DFT results

1. LaIrNi2 in #160, (11-20) face, 8.4 Å thick film: HSE06 (remark: doubtful: it includes the strain energy of another functional's geometry) E_surf 1.7 J/m²
2. ZrVAg in #129: HSE06 (remark: doubtful: it includes the strain energy of another functional's geometry) formation energy from the elements 0.0 eV per atom
3. MnFe2PdNi2, (110) thin film, approx. thickness 7 Å, Pt instead of the outermost Mn: mBEEF calculated bandgap 0.0 eV
4. ordered Ba0.5Ca0.5Al2O4 in #6: mBJ calculated bandgap 6.1 eV
5. Hf5NbFe4 in #123, (1 1 0) face, 4.4 Å thick film: GGA-PBEsol E_vac − E_F 4.1 eV
6. NbCo3 in #59: GGA-PBEsol V/N 12 Å³/atom
7. sphalerite (zinc sulfide), Mo substitutional on Zn, 1 out of 16: HSE06 ΔE_sub 3.5 eV
8. spinel Mg2VO4, Cu substitutional on Mg, 1 out of 8: GGA-PBEsol near-Fermi-level density of states (DOS, window half-width ≈ 0.4 eV) 0.342 states/eV per atom, spin polarization P close to the Fermi level 97.23 %, cell spin magnetic moment 3 μB, largest local spin magnetic moment μ_spin 0.729 μB
9. Hf2GeN in P63/mmc, C substituting for N, 1 in 8: HSE06 near-Fermi-level density of states (DOS, window half-width ≈ 0.4 eV) 0.301 states/eV per atom
10. CrGe2F6 in #2: rVV10 formation energy from the elements -2.2 eV per atom
11. VPt4Pd2 in #12: SevenNet-0 (machine-learned potential) formation energy from the elements -0.3 eV per atom
12. Cs2SnCl2At2 in #139, (1 0 0) face, 11.1 Å thick film: HSE06 calculated bandgap 2.7 eV
13. ordered Mg0.25Zn0.75O in #139, (1 0 0) face, 6.4 Å thick film: HSE06 calculated direct band gap 3.395 eV; vs measured: Mg0.25Zn0.75O (alloy, wurtzite, P63mc): band gap 3.8 eV (film, 300 K, optical absorption)
14. ScRhCuSi2 in #119, neutral Cu on the Rh site, simulation box of 25 atoms: r²SCAN near-Fermi-level density of states (DOS, window half-width ≈ 0.4 eV) 0.475 states/eV per atom
15. WMnFeAl in #216: GGA-PBEsol lowest zone-center optical phonon frequency (negative if imaginary) 187.0 cm-1
16. Nb2CoPtGe2 in #26: LDA near-Fermi-level density of states (DOS, window half-width ≈ 0.4 eV) 0.618 states/eV per atom
17. Ca3Mg2Cu2As4 in #164: HSE06 calculated widest DOS gap near the Fermi level E_F 0.959 eV, calculated E_gap (HOMO-LUMO) 0.959 eV
18. AuAgCu2 in #47, neutral Cu on the Ag site, pure-element reservoirs, 32-atom supercell: SevenNet-l3i5 (machine-learned potential) ΔE_f 0.0 eV
19. InGa5AlP7 in #44, neutral Ga-site vacancy (site 1 of 5), pure-element reservoirs, 28-atom supercell: r²SCAN (remark: doubtful: it includes the strain energy of another functional's geometry) ΔE_f 4.9 eV
20. celestine (SrSO4) in Pnma: r²SCAN calculated bandgap 7.0 eV
21. AgAuC2N2S2 in #9: r²SCAN volumetric mass density 4.633 g/cm^3, mean nearest-neighbour distance 1.506 Å, cell parameter a 8.666 Å, lattice parameter b 8.575 Å, lattice constant c 8.199 Å, angle between the a and c axes of the conventional cell 97.83 °
22. ordered Hf0.4Zr0.6Se2 in #2, S substitutional on Se (site 3 of 5), 1 out of 20: HSE06+D3(BJ) calculated widest DOS gap near the Fermi level E_F 1.083 eV, calculated E_gap (HOMO-LUMO) 1.083 eV
23. ZrMo4 in #87: r²SCAN cell parameter a 7.222 Å, lattice constant c 3.197 Å, volumetric mass density 9.462 g/cm^3, mean nearest-neighbour distance 2.750 Å, minimum nearest-neighbour distance 2.727 Å
24. Pt3Al in #127, Y substitutional on Pt (site 2 of 3), 1 out of 24: HSE06 ΔE_sub -1.5 eV